Benchmark for C6H8O2N3Cl (P21/c)

### Volume
| source | value | notes |
|---|---|---|
| r2SCAN+D4 | 9.71 Å³/atom | calculated |
| r2SCAN+rVV10 | 9.47 Å³/atom | calculated |
| measured | 10.38 Å³/atom | 298 K, diffraction |